DFT results

hexagonal intermetallic Sc3IrRh2Ga3 (space group P-62m, #189) by PBEsol -> atomic volume 16.2 A^3/atom
YLuAl6 (space group P-6m2) by PET-OMat-S (machine-learned potential) -> atomic volume 19.3 A^3/atom
rhombohedral Bi3SbSe2Te4 (space group R3m, #160), -0.75% uniaxial deformation along [1-100] by HSE06+D3(BJ) -> theoretical Eg 0.65 eV
rhombohedral CdMg3O4 (cadmium magnesium oxide) (space group R3m, #160) by PET-OMat-S (machine-learned potential) -> incompressibility 105 GPa
tetragonal NiCo2GeSi2 (space group P4mm, #99), constrained to the RuCo2GeSi2 lattice by r2SCAN (remark: without LO-TO splitting) -> highest-frequency Γ mode without LO–TO splitting 399 cm^-1
Sr2MoH2 (space group Fmmm) by HSE06 -> theoretical Eg 0.00 eV
rhombohedral intermetallic ScMnFeCo3 (space group R3m, #160) by PBEsol+DMFT -> highest long-lived on-site d-electron moment in the paramagnetic (PM) phase 3.734 Bohr magnetons, largest unscreened (instantaneous) d-shell local moment 3.853 Bohr magnetons
monoclinic KGaSSe (space group C2/m, #12) by r2SCAN+rVV10 -> mass density 3.567 g/cm3, average distance from each atom to its closest neighbor 2.566 angstrom, a-axis length 12.54 angstrom, b-axis lattice constant 3.607 angstrom, c-axis lattice parameter 10.37 angstrom, β (conventional cell) 119.2 deg
Sr2PdO4 (space group Cmmm) by LDA -> ΔHf -2.11 eV/atom
Nb2MoPt (space group P4/mmm) by PBEsol -> θD from the mean sound velocity 312.0 K
Pb3Si5Ge8 (space group R3m) by HSE06 -> theoretical Eg 0.00 eV
HfZrZnIn (space group I4/mmm), at 5 GPa by r2SCAN+D3(BJ)-ATM -> atomic volume 18.8 A^3/atom
triclinic RbCdIrBr5Cl (space group P1, #1) by HSE06 -> ΔHf -1.06 eV/atom
In3Sb2 (space group P-3m1) by PBEsol -> atomic volume 29.6 A^3/atom
trigonal intermetallic Ta2CrRh9 (space group P-3m1, #164) by PBEsol -> incompressibility 283 GPa
hexagonal Rb2AgAuTe2 (rubidium silver gold telluride) (space group P-6m2, #187) by PBEsol -> incompressibility 29 GPa
hexagonal intermetallic RuCu3 (space group P-6m2, #187) by r2SCAN -> basal-plane resistivity due to electron-phonon scattering at 300 K 15.71 μΩ-cm, c-axis electron-phonon resistivity at 300 K 21.93 μΩ-cm, dimensionless electron–phonon coupling λel-ph 0.827, conduction-electron mean free path at 300 K 5.714 nm
trigonal MgZn2P2 (magnesium zinc phosphide) (space group P-3m1, #164) by SevenNet-l3i5 (machine-learned potential) -> shear modulus (VRH average) 17.95 GPa, modulus of elasticity (Hill average) 49.68 GPa, C11 120.2 GPa, C12 61.54 GPa, C13 42.33 GPa, C33 113.4 GPa
SrRu2GeP (space group I4mm) by PBEsol -> mean density of states in a window of roughly ±0.4 eV centred on EF 0.455 states/eV per atom
monoclinic Bi2P2Te4IBr3 (space group Cm, #8) by HSE06+D3(BJ) -> ΔHf -0.32 eV/atom
cubic LaC (lanthanum carbide) (space group I-43m, #217) by PBEsol -> ΔHf 0.71 eV/atom
TiAuAl2 (space group P4/mmm) by PBEsol -> mean density of states in a window of roughly ±0.2 eV centred on EF 0.470 states/eV per atom, mean Fermi velocity ⟨vF⟩ 4.959 10⁵ m/s, shear modulus (VRH average) 72.64 GPa, modulus of elasticity (Hill average) 185.0 GPa, C11 222.5 GPa, C12 100.4 GPa
VTi3C4 (space group I4/mmm) by HSE06 -> theoretical Eg 0.00 eV
delta-Sb2Te by TM -> mean density of states in a window of roughly ±0.2 eV centred on EF 0.073 states/eV per atom
orthorhombic intermetallic LaNi4Zn (space group Cmmm, #65) by PBEsol+DMFT -> highest long-lived on-site d-electron moment in the paramagnetic (PM) phase 0.116 Bohr magnetons, largest unscreened (instantaneous) d-shell local moment 1.003 Bohr magnetons, mass enhancement factor 1.548
tetragonal CsAgTe (cesium silver telluride) (space group P4/nmm, #129) by PBEsol -> electron band mass 0.21 m0
tetragonal intermetallic ScRhZn2 (space group I4/mmm, #139) by PET-OMat-S (machine-learned potential) -> incompressibility 114 GPa
KAuS (space group Pnma) by r2SCAN+SOC -> atomic volume 30.9 A^3/atom; vs experiment: KAuS (Cmcm): volume = 26.89 Å³/atom (diffraction)
tetragonal MnNi5P (manganese nickel phosphide) (space group P4/mmm, #123) by PBEsol -> lowest zone-center optical phonon frequency (negative if imaginary) 154.1 cm^-1
triclinic MgHgPb2As3P (space group P1, #1) by r2SCAN -> ΔHf -0.08 eV/atom
hexagonal intermetallic Mg4IrRhSn2 (space group P-6m2, #187) by MS-PBEl -> mean density of states in a window of roughly ±0.2 eV centred on EF 0.399 states/eV per atom
CdHg3Bi4As4 (space group P3m1) by HSE06 -> mean density of states in a window of roughly ±0.4 eV centred on EF 0.253 states/eV per atom, excess enthalpy over a mechanical mixture of P3m1 HgBiAs and P3m1 CdBiAs 6.236 meV atom⁻¹